* HfTiNS (P6₃mc): r²SCAN+SOC average volume per atom 13.3 Å³ per atom
* AlGaCO (Pmm2): DFT-HSE06 average volume per atom 11.6 Å³ per atom
* BaCaLaNbO₆ (Cm): DFT-r2SCAN average volume per atom 15.2 Å³ per atom
* vanadium monoselenide (P6₃/mmc): MACE-MPA-0 (machine-learned potential) (remark: not the ground state) average volume per atom 17.9 Å³ per atom [lab value: volume 16.59 Å³/atom (diffraction)]
* ilmenite zinc metastannate, under uniaxial strain of +2.4% in the [0001] direction: DFT-PBEsol average volume per atom 11.6 Å³ per atom
* Cs₂Ac₂SeS₃ (Pm), under uniaxial strain of -0.8% in the [100] direction: PET-MAD-S 1.6 (machine-learned potential) average volume per atom 35.1 Å³ per atom
* MgHfF₆ (magnesium hafnium fluoride) (C2/m): r²SCAN+D3(BJ)-ATM average volume per atom 14.9 Å³ per atom
* intermetallic Sc₃Au₂Zn (P4/mmm): DFT-PBEsol average volume per atom 18.6 Å³ per atom
* AlB2-type zirconium diboride: DFT (LDA) average volume per atom 9.9 Å³ per atom [lab value: volume 10.18 Å³/atom (diffraction)]
* Li₄NI (R3̄m): DFT-PBEsol average volume per atom 15.2 Å³ per atom
* AgHg₂AlS₄ (silver mercury aluminum sulfide) (I4̄2m): DFT-PBEsol average volume per atom 22.9 Å³ per atom
* Pb₂CaSbBr₂Cl (P4/mmm): HISS average volume per atom 34.1 Å³ per atom
* BaIrZn3 (I4mm): r²SCAN-L average volume per atom 22.1 Å³ per atom
* intermetallic YZrLi₂ (Fm3̄m): HISS average volume per atom 22.4 Å³ per atom
* Mo₂GaC MAX phase, under uniaxial strain of -1% in the [11̄00] direction: DFT-PBEsol average volume per atom 12.9 Å³ per atom
* Sb₂S₂Te (R3̄m), (0001) plane strained biaxially by +0.75%: PET-OMAD-S+D3(BJ) (machine-learned potential) average volume per atom 24.8 Å³ per atom
* Mg3Ni2Cu (Cmmm): r²SCAN+rVV10 average volume per atom 14.0 Å³ per atom
* In₃Ga₂Al₂P₇ (indium gallium aluminum phosphide) (I4̄m2): GFN1-xTB (tight binding) average volume per atom 23.6 Å³ per atom
* intermetallic Pt₂Au (Fd3̄m): r²SCAN+rVV10 average volume per atom 16.8 Å³ per atom
* α-cristobalite aluminum phosphate: GAM average volume per atom 15.2 Å³ per atom [lab value: AlPO4 (P3121): volume 12.89 Å³/atom (diffraction)]
* zircon-type lutetium phosphate, at 4 gigapascals: DFT-PBEsol average volume per atom 11.1 Å³ per atom [lab value: LuPO4 (I41/amd) at ambient pressure: volume 11.40 Å³/atom (diffraction)]
* HfSeTe (P3m1): HSE06+D3(BJ) average volume per atom 26.0 Å³ per atom
* B2 PdCu (Pm3̄m): DFT (LDA) average volume per atom 12.6 Å³ per atom [lab value: volume 13.34 Å³/atom (diffraction)]
* BaCaSb (barium calcium antimonide) (I4/mmm): r²SCAN+SOC average volume per atom 37.8 Å³ per atom
* NaLi₃Br₄ (sodium lithium bromide) (Pm3̄m): DFT-r2SCAN average volume per atom 22.4 Å³ per atom
* Ta₃P₅ (tantalum phosphide) (Cmcm), (010) plane strained biaxially by -1.5%: DFT-HSE06 average volume per atom 18.1 Å³ per atom
* CdAlSbSe (R3m), (0001) plane strained biaxially by -2%: PBEsol+D3(BJ) average volume per atom 26.8 Å³ per atom
* intermetallic LaIr (C2/m): mBEEF average volume per atom 30.6 Å³ per atom
* FrRb₂TaO₄ (francium rubidium tantalum oxide) (I4̄2m): DFT (LDA) average volume per atom 22.1 Å³ per atom
* CsCl-type IrAl, under uniaxial strain of -1.5% in the [001] direction: DFT-HSE06 average volume per atom 13.2 Å³ per atom
* intermetallic NbPd₂ (C2/m): DFT-r2SCAN average volume per atom 15.6 Å³ per atom
* Mo₃S₃Se₂Te (P3m1), under uniaxial strain of +1.6% in the [11̄00] direction: GFN1-xTB (tight binding) (remark: doubtful: it relaxed to a cell whose proportions differ from the given one's by over 8%) average volume per atom 18.8 Å³ per atom